Th₃P₂N₂ (R3̄m, rhombohedral)
functional: DFT (r2SCAN)
volume: 21.6 Å³/atom

C₆H₆CoNO₃P (P1̄, triclinic)
functional: r2SCAN+rVV10
volume: 9.8 Å³/atom
experiment: volume 10.25 Å³/atom (180 K, diffraction)

Sr₂AgRhO₆ (P2₁/c, monoclinic)
functional: DFT (r2SCAN)
volume: 13.2 Å³/atom

SrCa₃Ru₄O₁₂ (Pm, monoclinic)
functional: DFT (r2SCAN)
volume: 11.6 Å³/atom

Tl₃La₂TbS₆ (C2/m, monoclinic)
functional: r2SCAN+rVV10
volume: 27.9 Å³/atom

C11H13N3O9Zn (P-1)
functional: r2SCAN+rVV10
volume: 9.4 Å³/atom

CuIrS2 (C2/m)
functional: DFT (r2SCAN)
volume: 16.7 Å³/atom

Ca₃Zn₄Si₄ (Immm, orthorhombic)
functional: DFT (r2SCAN)
volume: 18.7 Å³/atom

Cs2Hg6S7 (P42nm)
functional: r2SCAN+rVV10
volume: 27.3 Å³/atom
experiment: volume 27.62 Å³/atom (215 K, diffraction)

ordered RbI₀.₆Br₀.₄ (C2/m, monoclinic)
functional: r2SCAN+rVV10
volume: 45.1 Å³/atom

C₅H₁₀Br₂O₂ (P2₁/c, monoclinic)
functional: r2SCAN+rVV10
volume: 10.3 Å³/atom
experiment: volume 10.78 Å³/atom (173 K, diffraction)

C₁₈H₁₉NO (P1̄, triclinic)
functional: r2SCAN+rVV10
volume: 9.2 Å³/atom